Computed values

| Compound | Symmetry | System | Theory | Remark | Result | expt. |
|---|---|---|---|---|---|---|
| Ba2ZrSnO6 | P4/mmm | - | GW (G0W0@PBEsol) | - | calculated largest eigenvalue gap in the neighborhood of the Fermi level 5.088 eV; calculated energy gap between occupied and unoccupied states 5.088 eV | BaZr0.5Sn0.5O3 (alloy, Pm-3m): band gap = 4.2 eV (UV-vis diffuse reflectance at room temperature) |
| CaPtGa | P-6m2 | (11-20) face, slab thickness = 8.6 Å | DFT-PBEsol | - | E_vac − E_F 3.77 eV | - |
| Pt4Cu5Ge | P-1 | - | DFT-PBEsol | - | mean density of states in a window of roughly ±0.4 eV centred on E_F 0.350 states/eV per atom | - |
| TlHgInBr5Cl | P1 | - | SevenNet-l3i5 (machine-learned potential) | - | volume 36.8 Å^3/atom | - |
| SrAg2Te2 | P-3m1 | neutral point defect V_{Ag}, simulation box of 45 atoms | DFT-PBEsol | - | average outward displacement of the defect's nearest neighbors -0.074 Å; greatest distance moved by any host atom 0.098 Å | - |
| La2Ti2SiO9 | C2/m | point defect Ca_{La} (19-fold site), 1 of 4 replaced | DFT (r2SCAN) | - | calculated largest eigenvalue gap in the neighborhood of the Fermi level 1.742 eV; calculated energy gap between occupied and unoccupied states 1.050 eV | - |
| Mg2In3MnS8 | R-3m | point defect Ag_{Mg}, 1 of 4 replaced | PBEsol+DMFT | - | largest screened d-shell local moment in the paramagnetic phase 3.956 μ_B; largest instantaneous d-shell moment m_inst 4.079 μ_B | - |
| PdAu5In2 | Pbam | neutral point defect V_{Au} (site 3 of 3), simulation box of 32 atoms | DFT (r2SCAN) | - | mean density of states in a window of roughly ±0.4 eV centred on E_F 0.333 states/eV per atom | - |
| Ag2MnSiS4 | I-42m | - | DFT-PBEsol | - | ΔH_f -0.42 eV atom⁻¹ | - |
| Na5AuBrCl3 | Cm | - | PET-MAD-S 1.6 (machine-learned potential) | - | polycrystalline shear wave velocity 1.975 km s⁻¹; Debye temperature from elastic wave velocities 227.9 K | - |
| Ba2PdGe | R3m | - | DFT-PBEsol | - | mean density of states in a window of roughly ±0.2 eV centred on E_F 0.600 states/eV per atom; ⟨v_F⟩ 3.297 10⁵ m/s | - |
| beta-GaSe | P63/mmc | Ni substituting for Ga, 1 in 16 | HSE06+D3(BJ) | - | total magnetic moment per cell 1 μ_B; largest atomic spin magnetic moment 0.953 μ_B | - |
| ZrTiB4 | P6/mmm | - | SevenNet-l3i5 (machine-learned potential) | - | ΔH_f -1.03 eV atom⁻¹ | - |
| Co5Ni2Al7 | C2/m | neutral Co-on-Ni antisite, 28-atom cell | DFT (r2SCAN) | doubtful: a label or description may not fit the structure that was computed | average outward displacement of the defect's nearest neighbors -0.008 Å | - |
| CoNi3Cu2Al6 | Amm2 | neutral Cu-on-Ni antisite (site 1 of 3), 24-atom cell, from the pure elements | TM | doubtful: it includes the strain energy of another functional's geometry | ΔE_f 0.80 eV | - |
| YNiGa | Pnma | neutral point defect V_{Y}, simulation box of 24 atoms | hybrid DFT (HSE06) | - | mean density of states in a window of roughly ±0.4 eV centred on E_F 0.466 states/eV per atom | - |
| SrMg3La2 | P4/mmm | - | hybrid DFT (HSE06) | doubtful: it includes the strain energy of another functional's geometry | ΔH_f -0.13 eV atom⁻¹ | - |
| Ta6GaSb | Pm-3 | neutral point defect V_{Ta}, simulation box of 32 atoms | hybrid DFT (HSE06) | - | mean density of states in a window of roughly ±0.4 eV centred on E_F 0.674 states/eV per atom | - |
| Pt2B | P63/mmc | Ir substituting for Pt, 1 in 16 | hybrid DFT (HSE06) | doubtful: it includes the strain energy of another functional's geometry | substitution energy E_sub 0.30 eV | - |
| MgTl2SiTe2Se2 | C2 | - | DFT (r2SCAN) | - | bulk modulus K 21 GPa | - |
| Al4GaP2As3 | Cm | - | PET-OMAD-S+D3(BJ) (machine-learned potential) | - | bulk modulus K 78 GPa | - |
| Au12In3Bi | Amm2 | neutral In vacancy (site 2 of 2), 32-atom cell, from the pure elements | PET-OMat-S (machine-learned potential) | - | ΔE_f 1.15 eV | - |
| VMnS4 | P-1 | - | hybrid DFT (HSE06) | doubtful: the run may have ended in a false, metastable or unconverged electronic or spin state | calculated E_gap 0.00 eV | - |
| Zr5In3 | P63/mcm | neutral point defect O_{i}, simulation box of 32 atoms | DFT-PBEsol | - | mean density of states in a window of roughly ±0.4 eV centred on E_F 0.957 states/eV per atom | - |